Simulation summary

With DSH, we obtain for MgNa2SnSe4 [I-4] a computed VBM–CBM gap of 3.46 eV.

With HISS+SOC, we obtain for AgMg$_{2}$F$_{5}$ [Cmcm] a cell volume per atom of 12.5 Å³/atom.

With PET-OMat-S (machine-learned potential), we obtain for Ga$_{2}$Nb$_{3}$ [P4/mbm] a cell volume per atom of 17.1 Å³/atom. Experimentally, Ga2Nb3 (P4/mbm) has a volume of 16.77 Å³/atom (diffraction).

Calculations on Pb2Sn6Se7S [Cm] with rev-vdW-DF2 yield a cell volume per atom of 27.1 Å³/atom.